{"formula": "rhombohedral Al3Cu", "sg": "R-3m, no. 166", "xc": "PBE", "density of electronic states g(E) within roughly 0.2 eV on either side of the Fermi level [states/eV per atom]": 0.412}
{"formula": "tetragonal YLaN2", "sg": "P4/mmm, no. 123", "xc": "r2SCAN", "formation energy [eV/atom]": -1.72}
{"formula": "orthorhombic HgAsNI2", "sg": "Amm2, no. 38", "case": "under an applied pressure of 3 GPa", "xc": "rev-vdW-DF2", "average volume per atom [Å^3/atom]": 27.4}
{"formula": "rhombohedral FeNi3", "sg": "R-3m, no. 166", "case": "(11-20)-plane biaxial strain: +0.5%", "xc": "PBEsol", "density of electronic states g(E) within roughly 0.2 eV on either side of the Fermi level [states/eV per atom]": 1.211, "mean magnitude of the group velocity on the Fermi surface [10⁵ m/s]": 2.688, "spin polarization near the Fermi level [%]": -65.67, "highest spin moment of any atom [μB]": 2.446, "E_strained − E_unstrained [meV/atom]": 0.600, "average in-plane stress (tensile positive) [GPa]": 2.046, "lab value": "unstrained FeNi3 (phase not stated): ordered moment = 2.97 μB (for Fe, ordered alloy, order about 0.9 assumed, neutron diffraction)"}
{"formula": "cubic GaFe", "sg": "Pm-3m, no. 221", "xc": "PBEsol", "net magnetic moment μ [μB per atom]": 0.34}
{"formula": "TiSTe", "case": "2D form", "xc": "PBE", "lowest optical-branch frequency at the BZ center (negative for an imaginary mode) [cm⁻¹]": 112.4}
{"formula": "B2 TiRu", "sg": "Pm-3m", "xc": "CHGNet 0.3.0 (machine-learned potential)", "average volume per atom [Å^3/atom]": 14.7, "lab value": "volume = 14.47 Å³/atom (diffraction)"}
{"formula": "NiAsS3", "case": "2D form, in the unit cell of NiPS3", "xc": "HSEsol", "highest spin moment of any atom [μB]": 1.338}
{"formula": "B2 AgMg", "xc": "PET-OMat-S (machine-learned potential)", "bulk elastic modulus [GPa]": 62, "lab value": "bulk modulus = 66.2 GPa (beta', single crystal, 250 K, from single-crystal elastic constants)"}
{"formula": "orthorhombic Al2B2N3P", "sg": "Pmm2, no. 25", "xc": "rev-vdW-DF2", "crystallographic density Dx [g cm⁻³]": 2.638, "mean nearest-neighbor separation [Å]": 1.613, "length of lattice vector a [Å]": 2.780, "unit cell dimension b [Å]": 5.962, "lattice parameter c [Å]": 5.642, "Al-site bond distance averaged over the first neighbor shell [Å]": 1.793}
{"formula": "tetragonal AlRu2Nb", "sg": "P4/mmm, no. 123", "xc": "PBE", "remark": "doubtful: it includes the strain energy of another functional's geometry", "formation energy [eV/atom]": -0.55}
{"formula": "monoclinic V3Nb3S8", "sg": "Pm, no. 6", "xc": "PBEsol", "calculated Eg [eV]": 0.00}
{"formula": "monoclinic Ti2TaHfSi4", "sg": "Pm, no. 6", "xc": "r2SCAN", "density of electronic states g(E) within roughly 0.2 eV on either side of the Fermi level [states/eV per atom]": 0.425}
{"formula": "tetragonal InAg", "sg": "P4/mmm, no. 123", "xc": "r2SCAN", "length of lattice vector a [Å]": 3.086, "lattice parameter c [Å]": 4.293, "crystallographic density Dx [g cm⁻³]": 9.047, "mean nearest-neighbor separation [Å]": 3.061, "minimum distance from In to its nearest neighbors [Å]": 3.061, "longest In bond length in the first coordination shell [Å]": 3.086}
{"formula": "Ga6TeSe2S3", "case": "sheet, +0.8% uniaxial strain along a shortest lattice vector", "xc": "PBEsol", "hole conductivity effective mass (directional harmonic mean) [m_0]": 0.261, "E_strained − E_unstrained [meV/atom]": 0.340, "2D uniaxial stress σ (positive in tension) [N/m]": 0.541}
{"formula": "orthorhombic In4AuNi6Pd", "sg": "Pmm2, no. 25", "case": "(001)-plane biaxial strain: +0.8%", "xc": "PBE", "density of electronic states g(E) within roughly 0.4 eV on either side of the Fermi level [states/eV per atom]": 0.764, "E_strained − E_unstrained [meV/atom]": 1.240, "average in-plane stress (tensile positive) [GPa]": 1.323}
{"formula": "Si2N2O", "sg": "Cmc21", "case": "-3% biaxial strain in the (010) plane", "xc": "HSE06", "calculated Eg [eV]": 6.95}
{"formula": "monoclinic ordered Ga0.5Al0.5Sb", "sg": "Cm, no. 8", "xc": "PBE0@PBE", "calculated Eg [eV]": 1.47}
{"formula": "rhombohedral Sn3Hf3N8", "sg": "R3, no. 146", "xc": "PBEsol", "remark": "without LO-TO splitting", "top zone-centre optical mode [cm⁻¹]": 781}
{"formula": "tetragonal TlAuTe2", "sg": "I-4m2, no. 119", "case": "(001)-plane biaxial strain: -1.5%", "xc": "r2SCAN", "average volume per atom [Å^3/atom]": 30.1}
{"formula": "WSeTe", "case": "2D form, both in-plane lattice constants changed by -0.5%", "xc": "PBEsol", "remark": "without LO-TO splitting", "top zone-centre optical mode [cm⁻¹]": 285}
{"formula": "gamma-AlTi", "case": "+1% axial strain in the [100] direction", "xc": "revTPSS", "average volume per atom [Å^3/atom]": 15.9}
{"formula": "3C-SiC", "sg": "F-43m, no. 216", "xc": "PBE", "formation energy [eV/atom]": -0.27, "lab value": "formation enthalpy = -0.338 eV/atom (β, cubic, 298 K)"}
{"formula": "orthorhombic ordered PdGe0.5Si0.5", "sg": "Pmn21, no. 31", "xc": "PBEsol", "formation energy [eV/atom]": -0.56}
{"formula": "monoclinic AlInO3", "sg": "C2/m, no. 12", "xc": "HSE06@PBE", "calculated lowest direct bandgap [eV]": 3.812}
{"formula": "trigonal Mg3SbBi", "sg": "P3m1, no. 156", "case": "(0001)-plane biaxial strain: -1.6%", "xc": "PBEsol", "average volume per atom [Å^3/atom]": 26.0}
{"formula": "monoclinic ordered Sn0.625Ge0.375O", "sg": "Cm, no. 8", "xc": "rVV10", "electron band mass [m_0]": 0.31}
{"formula": "Mo4SeTe7", "sg": "P3m1", "case": "+0.5% uniaxial strain along [1-100]", "xc": "LDA", "average volume per atom [Å^3/atom]": 24.2}
{"formula": "hexagonal BaTiO3", "sg": "P63/mmc", "case": "+1% uniaxial strain along [1-100]", "xc": "PBE", "average lateral strain [%]": -0.231}
{"formula": "monoclinic Ba2TeSeO6", "sg": "Pm, no. 6", "xc": "PBEsol", "length of lattice vector a [Å]": 4.592, "unit cell dimension b [Å]": 5.789, "lattice parameter c [Å]": 6.911, "crystallographic density Dx [g cm⁻³]": 5.445, "mean nearest-neighbor separation [Å]": 1.987, "angle β between the conventional lattice vectors a and c [deg]": 106.6}
{"formula": "MnFeCo2", "sg": "P4/mmm", "xc": "PBE", "formation energy [eV/atom]": -0.06}
{"formula": "cubic Ti2SrBaO6", "sg": "Fm-3m, no. 225", "case": "(001)-plane biaxial strain: +1.5%", "xc": "MACE-MPA-0 (machine-learned potential)", "E_strained − E_unstrained [meV/atom]": 5.554, "average in-plane stress (tensile positive) [GPa]": 4.535}